Task: estimate the PBE+D3(BJ) result for a sheet of HfSeTe in P3m1 (3 layers).
Answer: density of states within about 0.2 eV of the Fermi level 0.216 states/eV per atom

Task: estimate the DFT-PBE result for PtNiSi<sub>2</sub> in Pmn2<sub>1</sub>, orthorhombic.
Answer: formation energy -0.57 eV per atom

Task: estimate the DFT-PBE result for a Ge-for-Al substitution (GeAl) in wurtzite AlN (doped at 1 in 18, biaxially strained by -1.5% in the (0001) plane).
Answer: net spin moment of the cell 0.924 μB and largest spin moment on one atom 0.195 μB

Task: estimate the mBJ result for ordered Hg<sub>0.5</sub>Zn<sub>0.5</sub>S in P3m1, trigonal.
Answer: calculated widest gap near the Fermi level 1.636 eV and calculated gap between filled and empty levels 1.636 eV

Task: estimate the DFT-r2SCAN result for an O-for-N substitution (ON) in TaMoN<sub>2</sub> in P6<sub>3</sub>/mmc, hexagonal (6.25% O substitution) (remark: doubtful: the cells may differ in a second way, such as a distortion that only some of them made, so their differences needn't come from the stated change).
Answer: density of states within about 0.4 eV of the Fermi level 0.233 states/eV per atom

Task: estimate the DFT (LDA) result for a neutral vacant Cd site (VCd) in PbCdBr<sub>4</sub> in P2/m, monoclinic (24-atom host supercell) (remark: doubtful: the moment doesn't fit the electron count, so bands are partly filled on this k-mesh).
Answer: calculated widest gap near the Fermi level 2.678 eV and calculated gap between filled and empty levels 0.000 eV

As measured, PAsO4 (Pnma) has a = 8.431, b = 5.023, c = 7.204 Å (diffraction, on the paper's own axes).
Q: What does PBE+D3(BJ) give for PAsO4 in Pnma?
A: The lattice constant a is 8.343 Å, the lattice constant b is 5.068 Å, the lattice constant c is 7.250 Å, the density is 3.681 g/cm³, the mean distance to the nearest neighbour is 1.594 Å and the mean spacing of the layers is 4.171 Å.

Q: What does SevenNet-0 (machine-learned potential) give for In<sub>3</sub>Al<sub>3</sub>Sb<sub>2</sub>PAs<sub>3</sub> in P31m, trigonal?
A: The longitudinal speed of sound in a polycrystal is 4.154 km/s, the transverse speed of sound in a polycrystal is 2.059 km/s and the elastic Debye temperature is 226.5 K.

Q: What does DFT-HSE06 give for the (11-20) face of ordered Ga<sub>0.8</sub>Al<sub>0.2</sub>P<sub>0.4</sub>As<sub>0.6</sub> in R3m, rhombohedral (d<sub>slab</sub> = 7.8 Å)?
A: The calculated smallest direct gap is 2.240 eV.

Task: estimate the PBE+D3(BJ) result for W2Se3S in Cm.
Answer: formation energy -0.65 eV per atom

Q: What does HSE06@PBE give for the (100) surface of AlPO4 in I-4 (10.1 Å film)?
A: The calculated smallest direct gap is 5.763 eV.

Task: estimate the DFT-r2SCAN result for Rh<sub>3</sub>Al in P6<sub>3</sub>/mmc, hexagonal.
Answer: lattice constant a 5.405 Å and lattice constant c 4.333 Å

Experiment gives CdTeMoO6 (P-421m) a band gap of 3.59 eV (tetragonal).
Task: estimate the HSE06@PBE result for CdTeMoO<sub>6</sub> in P-42<sub>1</sub>m, tetragonal.
Answer: calculated widest gap near the Fermi level 4.539 eV and calculated gap between filled and empty levels 4.539 eV

Q: What does DFT-r2SCAN give for the (11-20) face of Ge<sub>5</sub>C in P3m1, trigonal (d<sub>slab</sub> = 5.7 Å)?
A: The work function is 4.76 eV.

Experiment gives ZnO (P63mc) a formation enthalpy of -83.17 kcal/mol (wurtzite).
Task: estimate the PBE+D3(BJ) result for wurtzite ZnO (remark: doubtful: it includes the strain energy of another functional's geometry).
Answer: formation energy -1.43 eV per atom

Task: estimate the PBEsol+D3(BJ) result for the (100) face of epsilon-Cu<sub>3</sub>Sn in Pmmn, orthorhombic (d<sub>slab</sub> = 6.4 Å) (remark: doubtful: it includes the strain energy of another functional's geometry).
Answer: surface energy 1.88 J/m²